DFT results

Calculations on Fe2Ge2Yb in I4/mmm with HSE06 yield a calculated band-gap energy of 0.00 eV. Measurements on Fe2Ge2Yb (I4/mmm) find a band gap of 0 eV (a metal, no gap).
With HSE06, we obtain for the (100) face of Al5P2Sb3 in I-4m2 (6.2-Å-thick slab) a calculated band-gap energy of 0.27 eV.
With HSE06, we obtain for a two-dimensional crystal of CoMnTe2 in P-4m2 (N = 2 layers) a calculated band-gap energy of 0.00 eV.
Calculations on the (110) face of Ca2In2NSr2 in I4_1/amd (9.1-Å-thick slab) with r²SCAN+D3(BJ)-ATM yield a calculated band-gap energy of 0.00 eV.
With HSE06, we obtain for a slab cut parallel to the (010) plane of scandium aluminate (thickness: approx. 8 Å, indexing: ordered cell, substitution: Y for outermost Sc) a calculated band-gap energy of 4.47 eV.
Calculations on the (110) face of CGe2 in I4_1/amd (7.4-Å-thick slab) with r²SCAN+rVV10 yield a calculated band-gap energy of 0.00 eV.
Calculations on the (11-20) face of Al3AsGaSb3 in P3m1 (10.7-Å-thick slab) with sX-LDA yield a calculated band-gap energy of 1.31 eV.
With HSE12s, we obtain for the (11-20) face of AgAl2Au2Sr in P-3m1 (8.8-Å-thick slab) a calculated band-gap energy of 0.00 eV.